First-principles data

## Si₂BON₃ [P6̄2c]
r2SCAN results
E_form: -1.7 eV atom⁻¹

## KCu2NbSe4 [Ama2]
PBE results
E_form: -0.7 eV atom⁻¹

## Y2AuIn [Fm-3m]
PBE results
E_form: -0.7 eV atom⁻¹

## LiMn₄O₈ [Pm]
r2SCAN+U results
E_form: -1.9 eV atom⁻¹

## LiPF₆ [P4₂nm]
r2SCAN results
E_form: -2.9 eV atom⁻¹
observed: LiPF6 (R-3): formation enthalpy = -2296 kJ/mol (298.15 K)

## La₃Mn₂Fe₃O₁₂ [R3]
r2SCAN results
E_form: -2.6 eV atom⁻¹

## Zn3PtS4 [Pm-3m]
r2SCAN results
E_form: -0.5 eV atom⁻¹

## CrVMoO6 [C2/m]
r2SCAN results
E_form: -2.4 eV atom⁻¹